Computed values

Q: What does PET-OMat-S (machine-learned potential) give for ordered Y2P0.5As0.5Bi (P2/m, #10) (cell parameters taken from Sc4PAsBi2) (remark: without LO-TO splitting)?
A: The highest-frequency Γ mode without LO–TO splitting is 320 cm-1.

Q: What does r²SCAN give for antifluorite dimagnesium carbide?
A: The cell volume per atom is 13 Å^3/atom.

Task: estimate the HISS result for AuSiP2 (P-4m2).
Answer: electronic density of states near the Fermi level (within about 0.2 eV) 0.331 states/eV per atom and mean Fermi velocity ⟨vF⟩ 4.974 10⁵ m/s

Task: estimate the r2SCAN+rVV10 result for Pt3Zn (P4/mmm, #123).
Answer: cell volume per atom 15 Å^3/atom
In the lab, Pt3Zn (Pm-3m) shows a volume of 14.75 Å³/atom (diffraction).

Q: What does HSE06 give for CZnZr3 (Pm-3m, #221)?
A: The ΔHf is -0.5 eV/atom.

Q: What does PBEsol give for CrMn2ReTa2 (C2/m, #12)?
A: The cell volume per atom is 14 Å^3/atom.

Q: What does rVV10 give for Al2Co3Sc (P4/mmm, #123)?
A: The electronic density of states near the Fermi level (within about 0.2 eV) is 0.509 states/eV per atom.

Q: What does HSE06 give for C6Si5Sn (P3m1, #156) ((0001) in-plane biaxial strain of -0.8%)?
A: The calculated band gap Eg is 1.5 eV.

Task: estimate the BLYP result for BaCuZr (P4/nmm, #129).
Answer: cell volume per atom 30 Å^3/atom

Task: estimate the rSCAN result for RhSn2 (Fm-3m, #225).
Answer: electronic density of states near the Fermi level (within about 0.2 eV) 0.367 states/eV per atom and mean Fermi velocity ⟨vF⟩ 8.834 10⁵ m/s

Q: What does r2SCAN+SOC give for Mg2BeZn3Te6 (P3m1)?
A: The cell volume per atom is 29 Å^3/atom.

Q: What does optB88-vdW give for IrNbTaV (F-43m, #216) (cell parameters taken from TiTaNbIr)?
A: The softest optical mode frequency at q = 0 (negative if unstable) is 129.7 cm-1.